- B1 ytterbium monotelluride: r2SCAN meta-GGA cohesive energy 3.97 eV per atom
- barium ytterbium tantalum oxide (Ba2YbTaO6) in Fm-3m, cubic: HSEsol spin moment of Yb 0.98 μB
- cubic perovskite rubidium manganese trifluoride: GGA-PBE lattice constant a 4.301 Å; vs measured: a = 4.25 Å (cubic, X-ray diffraction)
- rutile TiO2 in P42/mnm: r2SCAN meta-GGA volume 10.4 Å³/atom; vs measured: volume 10.41 Å³/atom (diffraction)